We ran DFT (PBE) on ScVC2 (R-3m) (-1.2% biaxial strain in the (10-10) plane) and found that its lattice constant a is 3.077 Å, its lattice constant c is 15.23 Å, its density is 4.833 g/cm³, its mean distance to the nearest neighbour is 2.133 Å, its shortest distance from V to its first shell of neighbours is 2.091 Å and its longest distance from V to its first shell of neighbours is 2.111 Å.
When LuNaO6Ti2 (Amm2) (under 2.5 GPa) is calculated with DFT (PBE), the lattice constant a is 7.683 Å, the lattice constant b is 5.413 Å, the lattice constant c is 5.581 Å, the density is 5.576 g/cm³, the mean distance to the nearest neighbour is 1.963 Å and the shortest distance from Na to its first shell of neighbours is 2.479 Å.
We ran DFT (PBE) on GeHfSi3Ti3 (Pm) ((010) in-plane biaxial strain of +2.4%) and found that its lattice constant a is 5.232 Å, its lattice constant b is 3.641 Å, its lattice constant c is 6.848 Å, its density is 6.096 g/cm³, its mean distance to the nearest neighbour is 2.549 Å and its shortest distance from Ti to its first shell of neighbours is 2.567 Å.
When BiLiS2 (P4/mmm) ((001) in-plane biaxial strain of +0.75%) is calculated with DFT (PBE), the lattice constant a is 4.036 Å, the lattice constant c is 5.438 Å, the density is 5.250 g/cm³, the mean distance to the nearest neighbour is 2.719 Å, the shortest distance from S to its first shell of neighbours is 2.719 Å and the longest distance from S to its first shell of neighbours is 2.854 Å.
When AgCuHf4 (C2/m) (-1% uniaxial deformation along [001]) is calculated with DFT (PBEsol), the lattice constant a is 11.82 Å, the lattice constant b is 3.166 Å, the lattice constant c is 6.288 Å, the density is 12.96 g/cm³, the mean distance to the nearest neighbour is 2.866 Å and the shortest distance from Cu to its first shell of neighbours is 2.847 Å.
We ran DFT (PBEsol) on TaTiC2 (P4/mmm) and found that its lattice constant a is 3.101 Å, its lattice constant c is 4.360 Å, its density is 10.01 g/cm³, its mean distance to the nearest neighbour is 2.180 Å, its shortest distance from Ti to its first shell of neighbours is 2.180 Å and its longest distance from Ti to its first shell of neighbours is 2.193 Å.
When Cr4Fe4Mn4Y (I4/mmm) is calculated with DFT (PBE), the lattice constant a is 8.245 Å and the lattice constant c is 4.742 Å.
In the lab, Ba2GdInSe5 (Cmc21) shows a = 4.269, b = 18.79, c = 13.269 Å (153 K, diffraction, on the paper's own axes). When Ba2GdInSe5 (Cmc21) is calculated with PBE+U, the lattice constant a is 4.324 Å, the lattice constant b is 19.21 Å and the lattice constant c is 13.45 Å.
When Na2Nb3S6 (R32) is calculated with DFT (PBEsol), the lattice constant a is 5.788 Å, the lattice constant c is 43.17 Å, the density is 4.113 g/cm³, the mean distance to the nearest neighbour is 2.529 Å, the shortest distance from Nb to its first shell of neighbours is 2.462 Å and the longest distance from Nb to its first shell of neighbours is 2.476 Å.
When V2Sn3S8Se2 (P3m1) (-3% biaxial strain in the (0001) plane) is calculated with PBE+D3(BJ), the lattice constant a is 3.451 Å, the lattice constant c is 29.11 Å, the density is 4.825 g/cm³, the mean distance to the nearest neighbour is 2.492 Å, the shortest distance from Sn to its first shell of neighbours is 2.523 Å and the longest distance from Sn to its first shell of neighbours is 2.649 Å.
Measurements on HfO3Sr (perovskite) find a density of 7.74 g/cm³ (from unit-cell volume). We ran DFT (r2SCAN) on HfO3Sr (Cmcm) and found that its lattice constant a is 8.114 Å, its lattice constant b is 8.215 Å, its lattice constant c is 8.155 Å, its density is 7.677 g/cm³, its mean distance to the nearest neighbour is 2.180 Å and its shortest distance from Hf to another atom is 2.069 Å.
When ordered Ge0.75Si0.25 (P-6m2) (+2% uniaxial deformation along [0001]) is calculated with DFT (PBEsol), the lattice constant a is 3.955 Å, the lattice constant c is 13.27 Å, the density is 4.543 g/cm³, the mean distance to the nearest neighbour is 2.429 Å, the shortest distance from Si to its first shell of neighbours is 2.399 Å and the longest distance from Si to its first shell of neighbours is 2.427 Å.